DFT results

Compound, Space group, Method, Result
Hg₈Pd₂₀Ta₁₁, "Immm, #71", r2SCAN+rVV10, net magnetization 0.00 μ_B/atom
LaAg8Al7O16, R-3m, r²SCAN, cell volume per atom 12.0 Å³ per atom
Al₃Lu₂La₃O₁₂, "Ia3̄d, #230", an estimate of Ce³⁺'s light (PBEsol ΔSCF and a learned potential's force constants), predicted Stokes shift ΔS of the Ce³⁺ activator 0.33 eV; predicted full width at half maximum of each of the two Ce³⁺ emission sub-bands at 300 K 249 meV
Ga₂Pt₃GeSi₃, "Pcca, #54", r²SCAN, shear elastic modulus 43 GPa; tensile modulus 118 GPa